DFT results

Q: What does DFT (PBEsol) give for AlB4N5 in R3m (-1% biaxial strain in the (10-10) plane)?
A: The lattice parameter c is 32.56 Å, the D_calc is 3.510 g/cm3, the mean nearest-neighbour distance is 1.558 Å, the minimum distance from N to its nearest neighbors is 1.513 Å, the longest N–neighbour distance in the first coordination sphere is 1.630 Å and the lattice strain perpendicular to the (10-10) planes is 0.368 %.

Q: What does DFT (PBE) give for tetragonal ordered SnS0.5Se0.5 in P4/mmm, tetragonal (+1.6% strain applied along the [100] axis)?
A: The lattice parameter c is 5.952 Å, the D_calc is 5.449 g/cm3, the mean nearest-neighbour distance is 2.976 Å, the minimum distance from Sn to its nearest neighbors is 2.976 Å, the longest Sn–neighbour distance in the first coordination sphere is 2.987 Å and the average transverse strain is -0.545 %.

Q: What does DFT (PBEsol) give for tetragonal Li2S4SnSr in I-42m, tetragonal (-1.2% strain applied along the [100] axis)?
A: The lattice parameter c is 7.872 Å, the D_calc is 3.357 g/cm3, the mean nearest-neighbour distance is 2.486 Å, the minimum distance from Li to its nearest neighbors is 2.432 Å, the longest Li–neighbour distance in the first coordination sphere is 2.454 Å and the average transverse strain is 0.394 %.
When unstrained Li2S4SnSr (tetragonal, I-42m) is measured, a = 6.659, c = 7.918 Å and the density is 3.296 g/cm³ (calculated from X-ray cell).

Task: estimate the DFT (PBEsol) result for rhombohedral GeS in R3m, rhombohedral (-4.5% equibiaxial strain in (0001)) (remark: doubtful).
Answer: lattice parameter c 9.939 Å and longest S–neighbour distance in the first coordination sphere 2.815 Å

Q: What does PBE+D3(BJ) give for cinnabar (HgS) in P3221?
A: The lattice parameter c is 9.507 Å, the D_calc is 8.245 g/cm3 and the mean nearest-neighbour distance is 2.424 Å.
Experimentally, it has a = 4.16, c = 9.54 Å (cinnabar) and a density of 8.1 g/cm³ (alpha, 298 K).

Q: What does DFT (LDA) give for layered alpha-AlLiO2 (+0.5% equibiaxial strain in (11-20))?
A: The lattice parameter c is 14.04 Å, the D_calc is 3.486 g/cm3, the mean nearest-neighbour distance is 1.944 Å, the minimum distance from Li to its nearest neighbors is 2.080 Å, the longest Li–neighbour distance in the first coordination sphere is 2.086 Å and the lattice strain perpendicular to the (11-20) planes is -0.144 %.
As measured, unstrained AlLiO2 (α, NaHF2 type, R-3m) has a = 2.801, c = 14.214 Å. As measured, unstrained AlLiO2 (α, R-3m) has a density of 3.41 g/cm³.

Task: estimate the DFT (PBEsol) result for hexagonal ordered Hf0.5Zr0.5Ni3 in P-6m2, hexagonal (-1% equibiaxial strain in (10-10)).
Answer: lattice parameter c 4.199 Å, D_calc 10.45 g/cm3, mean nearest-neighbour distance 2.476 Å, minimum distance from Zr to its nearest neighbors 2.585 Å, longest Zr–neighbour distance in the first coordination sphere 2.646 Å and lattice strain perpendicular to the (10-10) planes 0.871 %

Task: estimate the DFT (PBE) result for tetragonal CoLa2O4 in I4/mmm, tetragonal (-2% strain applied along the [100] axis).
Answer: lattice parameter c 12.89 Å, D_calc 7.095 g/cm3, mean nearest-neighbour distance 2.148 Å, minimum distance from O to its nearest neighbors 1.880 Å and longest O–neighbour distance in the first coordination sphere 2.346 Å

Q: What does DFT (LDA) give for rhombohedral AuCuNi4Sn2 in R-3m, rhombohedral (-1.5% strain applied along the [11-20] axis)?
A: The lattice parameter c is 20.78 Å, the D_calc is 11.54 g/cm3, the mean nearest-neighbour distance is 2.511 Å, the minimum distance from Au to its nearest neighbors is 2.607 Å, the longest Au–neighbour distance in the first coordination sphere is 3.066 Å and the average transverse strain is 0.779 %.

Q: What does DFT (PBE) give for rhombohedral Eu2OTe in R-3m, rhombohedral (+0.8% strain applied along the [11-20] axis)?
A: The lattice parameter c is 20.78 Å, the D_calc is 7.701 g/cm3, the mean nearest-neighbour distance is 2.765 Å, the minimum distance from O to its nearest neighbors is 2.636 Å, the longest O–neighbour distance in the first coordination sphere is 2.682 Å and the average transverse strain is -0.301 %.

Q: What does DFT (r2SCAN) give for MgZnO2 in P3m1 (-3% biaxial strain in the (10-10) plane)?
A: The lattice parameter c is 14.21 Å, the D_calc is 5.528 g/cm3, the mean nearest-neighbour distance is 2.062 Å, the minimum distance from Zn to its nearest neighbors is 2.079 Å, the longest Zn–neighbour distance in the first coordination sphere is 2.173 Å and the lattice strain perpendicular to the (10-10) planes is 2.161 %.

Q: What does DFT (PBEsol) give for NaAlGa in P4/nmm (remark: doubtful)?
A: The lattice parameter c is 7.818 Å and the mean bond length between the Ga site and its 4 nearest neighbours is 2.699 Å.

Q: What does DFT (PBEsol) give for hexagonal ErGa2 in P6/mmm, hexagonal (+0.5% equibiaxial strain in (10-10))?
A: The lattice parameter c is 3.546 Å, the D_calc is 8.673 g/cm3, the mean nearest-neighbour distance is 2.704 Å, the minimum distance from Ga to its nearest neighbors is 2.517 Å, the longest Ga–neighbour distance in the first coordination sphere is 2.529 Å and the lattice strain perpendicular to the (10-10) planes is -0.309 %.
As measured, unstrained ErGa2 (P6/mmm) has a = 4.18, c = 4.016 Å (diffraction).

Task: estimate the DFT (PBEsol) result for MnFePdNi5 in P4/mmm (-1.6% biaxial strain in the (100) plane).
Answer: lattice parameter c 6.965 Å, D_calc 9.486 g/cm3, mean nearest-neighbour distance 2.439 Å, minimum distance from Mn to its nearest neighbors 2.534 Å, longest Mn–neighbour distance in the first coordination sphere 2.592 Å and lattice strain perpendicular to the (100) planes 1.743 %

Q: What does rev-vdW-DF2 give for BiTaTe4 in P-6m2 (-1.5% uniaxial strain along [11-20])?
A: The lattice parameter c is 14.74 Å, the D_calc is 8.368 g/cm3, the mean nearest-neighbour distance is 2.974 Å, the minimum distance from Bi to its nearest neighbors is 3.134 Å, the longest Bi–neighbour distance in the first coordination sphere is 3.147 Å and the average transverse strain is 0.384 %.

Q: What does DFT (r2SCAN) give for orthorhombic NbO4Os in Cmmm, orthorhombic (-1% strain applied along the [100] axis) (remark: doubtful)?
A: The lattice parameter c is 2.918 Å.

Task: estimate the DFT (r2SCAN) result for α-NbPd3 (-1.6% equibiaxial strain in (100)).
Answer: lattice parameter c 7.901 Å, D_calc 11.32 g/cm3, mean nearest-neighbour distance 2.751 Å, minimum distance from Nb to its nearest neighbors 2.748 Å, longest Nb–neighbour distance in the first coordination sphere 2.813 Å and lattice strain perpendicular to the (100) planes 2.041 %
When unstrained NbPd3 (I4/mmm) is measured, a = 3.87, c = 7.96 Å (diffraction).

Task: estimate the DFT (PBE) result for AlB2-type B2Zr (+2.4% strain applied along the [11-20] axis).
Answer: lattice parameter c 3.523 Å, D_calc 5.972 g/cm3, mean nearest-neighbour distance 2.063 Å, minimum distance from Zr to its nearest neighbors 2.541 Å, longest Zr–neighbour distance in the first coordination sphere 2.563 Å and average transverse strain -0.358 %
As measured, unstrained B2Zr (P6/mmm) has a = 3.169, c = 3.53 Å and a density of 6.085 g/cm³.

Q: What does DFT (PBE) give for tetragonal HfO6Pb2Ti in P4mm, tetragonal (-1.5% equibiaxial strain in (100)) (remark: doubtful)?
A: The lattice parameter c is 4.233 Å and the minimum distance from O to its nearest neighbors is 1.769 Å.

Q: What does DFT (PBEsol) give for delta′-NTi2 in I41/amd, tetragonal (-0.5% equibiaxial strain in (100))?
A: The lattice parameter c is 8.736 Å, the D_calc is 4.945 g/cm3, the mean nearest-neighbour distance is 2.029 Å, the minimum distance from N to its nearest neighbors is 2.029 Å, the longest N–neighbour distance in the first coordination sphere is 2.068 Å and the lattice strain perpendicular to the (100) planes is 0.273 %.
Experimentally, unstrained NTi2 (P42/mnm) has a density of 4.91 g/cm³ (X-ray density). Experimentally, unstrained NTi2 (tetragonal ordered, I41/amd) has a = 4.226, c = 8.452 Å (annealed at 800 K).

Task: estimate the DFT (PBEsol) result for tetragonal AgLuS2 in I41/amd, tetragonal (-0.8% equibiaxial strain in (100)).
Answer: lattice parameter c 11.41 Å, D_calc 7.226 g/cm3, mean nearest-neighbour distance 2.634 Å, minimum distance from Lu to its nearest neighbors 2.634 Å, longest Lu–neighbour distance in the first coordination sphere 2.668 Å and lattice strain perpendicular to the (100) planes 0.521 %

Task: estimate the DFT (PBE) result for rhombohedral GaIn2O6Y in R3, rhombohedral (-2% strain applied along the [1-100] axis).
Answer: lattice parameter c 14.63 Å, D_calc 6.367 g/cm3, mean nearest-neighbour distance 2.073 Å, minimum distance from Ga to its nearest neighbors 1.967 Å, longest Ga–neighbour distance in the first coordination sphere 2.158 Å and average transverse strain 0.732 %

Q: What does DFT (PBE) give for TaMoN in P4/nmm (-1.6% uniaxial strain along [100])?
A: The lattice parameter c is 7.873 Å, the D_calc is 12.96 g/cm3, the mean nearest-neighbour distance is 2.195 Å, the minimum distance from N to its nearest neighbors is 2.193 Å, the longest N–neighbour distance in the first coordination sphere is 2.279 Å and the average transverse strain is 0.446 %.
Measurements on unstrained TaMoN (Z phase, filled θ-CuTi type, P4/nmm) find a = 3.081, c = 7.8 Å.

Q: What does PBE+D3(BJ) give for trigonal ordered In0.25Ga0.75Te in P3m1, trigonal (+1% strain applied along the [1-100] axis) (remark: doubtful)?
A: The lattice parameter c is 33.44 Å.

Q: What does DFT (r2SCAN) give for zircon GeO4Th (-2% strain applied along the [100] axis)?
A: The lattice parameter c is 6.601 Å, the D_calc is 7.174 g/cm3, the mean nearest-neighbour distance is 1.846 Å, the minimum distance from O to its nearest neighbors is 1.753 Å, the longest O–neighbour distance in the first coordination sphere is 1.754 Å and the average transverse strain is 0.423 %.
Experimentally, unstrained GeO4Th (I41/amd) has a = 7.24, c = 6.542 Å (powder diffraction refinement). Experimentally, unstrained GeO4Th (zircon (β), I41/amd) has a density of 7.16 g/cm³ (X-ray density).

Task: estimate the DFT (r2SCAN) result for tetragonal ordered InAs0.5Sb0.5 in P-4m2, tetragonal (-2.25% equibiaxial strain in (100)).
Answer: lattice parameter c 6.196 Å, D_calc 5.724 g/cm3, mean nearest-neighbour distance 2.685 Å, minimum distance from As to its nearest neighbors 2.646 Å, longest As–neighbour distance in the first coordination sphere 2.674 Å and lattice strain perpendicular to the (100) planes 1.702 %

Task: estimate the DFT (PBEsol) result for Li4NbO4 in I4/m (-1.5% uniaxial strain along [100]).
Answer: lattice parameter c 3.279 Å, D_calc 3.243 g/cm3, mean nearest-neighbour distance 1.921 Å, minimum distance from Nb to its nearest neighbors 1.933 Å, longest Nb–neighbour distance in the first coordination sphere 1.935 Å and average transverse strain 0.531 %

Q: What does DFT (PBEsol) give for kesterite-type Cu2Se4SnZn (+2% strain applied along the [110] axis)?
A: The lattice parameter c is 11.18 Å, the D_calc is 5.691 g/cm3, the mean nearest-neighbour distance is 2.426 Å, the minimum distance from Sn to its nearest neighbors is 2.591 Å, the longest Sn–neighbour distance in the first coordination sphere is 2.602 Å and the average transverse strain is -0.640 %.
In the lab, unstrained Cu2Se4SnZn (tetragonal, I-4) shows a density of 5.689 g/cm³. In the lab, unstrained Cu2Se4SnZn (I-4) shows a = 5.694, c = 11.353 Å (300 K, powder XRD).

Q: What does DFT (PBE) give for tetragonal ordered CdS0.5Se0.5 in P-4m2, tetragonal (+1% strain applied along the [100] axis)?
A: The lattice parameter c is 6.023 Å, the D_calc is 4.982 g/cm3, the mean nearest-neighbour distance is 2.608 Å, the minimum distance from Cd to its nearest neighbors is 2.586 Å, the longest Cd–neighbour distance in the first coordination sphere is 2.674 Å and the average transverse strain is -0.346 %.

Q: What does DFT (PBE) give for Ag3CuNi2Sn2 in P-4m2 (+0.8% uniaxial strain along [100])?
A: The lattice parameter c is 6.843 Å, the D_calc is 9.448 g/cm3, the mean nearest-neighbour distance is 2.743 Å, the minimum distance from Sn to its nearest neighbors is 2.713 Å, the longest Sn–neighbour distance in the first coordination sphere is 3.252 Å and the average transverse strain is -0.331 %.

Task: estimate the DFT (r2SCAN) result for tetragonal O2Si in I4/mmm, tetragonal (-2% strain applied along the [100] axis).
Answer: lattice parameter c 5.234 Å, D_calc 1.923 g/cm3, mean nearest-neighbour distance 1.603 Å, minimum distance from Si to its nearest neighbors 1.601 Å, longest Si–neighbour distance in the first coordination sphere 1.611 Å and average transverse strain 0.618 %
In experiments on unstrained O2Si (γ-tridymite (orthorhombic)), the density is 2.26 g/cm³ (293 K).

Q: What does DFT (r2SCAN) give for tetragonal Ca2O8TeW in I-4, tetragonal (-3% equibiaxial strain in (100))?
A: The lattice parameter c is 11.02 Å, the D_calc is 5.672 g/cm3, the mean nearest-neighbour distance is 1.911 Å, the minimum distance from O to its nearest neighbors is 1.788 Å, the longest O–neighbour distance in the first coordination sphere is 1.838 Å and the lattice strain perpendicular to the (100) planes is 2.854 %.